Simulation summary

We ran HSE06 hybrid DFT on the (001) surface of orthorhombic CaTiO3 (Pnma) (5.3 Å film) and found that its calculated VBM–CBM gap is 4.6 eV. Experiment gives bulk CaTiO3 (orthorhombic perovskite, Pnma) a band gap of 3.5 eV.

When Mo<sub>3</sub>WTe<sub>8</sub> (Pmm2, orthorhombic) is calculated with rev-vdW-DF2 (remark: doubtful), the electron band mass is 0.48 m₀.